Simulation summary

According to SevenNet-0 (machine-learned potential), BaTaO<sub>3</sub> (space group Pm-3m, #221) has a mean atomic volume of 14.2 Å^3/atom.

At the DFT-r2SCAN level, MgBe<sub>3</sub>Ge<sub>4</sub>P<sub>8</sub> (space group C2, #5) ((001)-plane biaxial strain: -0.75%) shows a mean atomic volume of 18.4 Å^3/atom.

According to r2SCAN+rVV10, Pb<sub>3</sub>Cd<sub>2</sub>S<sub>5</sub> (space group I4/mmm, #139) ((100)-plane biaxial strain: +1.5%) has a mean atomic volume of 24.3 Å^3/atom.

At the DFT-PBEsol level, NbPt<sub>2</sub>Co (space group P4/mmm, #123) shows a mean atomic volume of 14.2 Å^3/atom.

According to DFT-r2SCAN, C<sub>4</sub>H<sub>7</sub>BrINTe<sub>2</sub> (space group Cc, #9) (+2% strain applied along the [001] axis) has a mean atomic volume of 16.9 Å^3/atom.

According to DFT-PBEsol, PbZnTe2 (space group P4/mmm) has a mean atomic volume of 28.3 Å^3/atom.

According to DFT-PBEsol, Pb3MgSnSe5 (space group R-3m) (R-3m order with 33% unlike pairs) has a mean atomic volume of 26.4 Å^3/atom.

At the PET-OMat-S (machine-learned potential) level, PtAuBi<sub>2</sub> (space group P-3m1, #164) shows a mean atomic volume of 25.2 Å^3/atom.

According to rev-vdW-DF2, germanium carbide (space group P3m1, #156) ((0001)-plane biaxial strain: -1%) has a mean atomic volume of 12.6 Å^3/atom.

At the SevenNet-0 (machine-learned potential) level, ZrTa<sub>2</sub>Al<sub>4</sub> (space group I4/mmm, #139) shows a mean atomic volume of 18.1 Å^3/atom.

According to DFT-r2SCAN, Hg<sub>3</sub>Be<sub>5</sub>S<sub>7</sub>Se (space group P3m1, #156) has a mean atomic volume of 18.7 Å^3/atom.

At the PET-OMat-S (machine-learned potential) level, Ga<sub>2</sub>Al<sub>3</sub>AsSb<sub>4</sub> (space group Cm, #8) (+1% strain applied along the [010] axis) shows a mean atomic volume of 29.0 Å^3/atom.

In experiments on unstrained CuGaO2 (R-3m), the volume is 11.32 Å³/atom (diffraction). According to PET-OMat-S (machine-learned potential), delafossite copper gallium oxide (+1.5% strain applied along the [11-20] axis) has a mean atomic volume of 11.5 Å^3/atom.

At the DFT (LDA) level, MgMnSe<sub>2</sub> (space group P4/mmm, #123) (remark: not the ground state) shows a mean atomic volume of 18.4 Å^3/atom.

According to MACE-MPA-0 (machine-learned potential), NbRuCo4 (space group F-43m) (+0.75% biaxial strain in the (111) plane) has a mean atomic volume of 12.5 Å^3/atom.

At the DFT-PBEsol level, Zr<sub>10</sub>NbW (space group P-1, #2) shows a mean atomic volume of 21.1 Å^3/atom.